Simulation summary

As measured, Ta2O5 (Amm2) has a band gap of 4.0 eV (powder, diffuse reflectance). According to GW (G0W0@PBEsol), orthorhombic ditantalum pentoxide (space group #65) has a calculated E_g (direct) of 4.170 eV.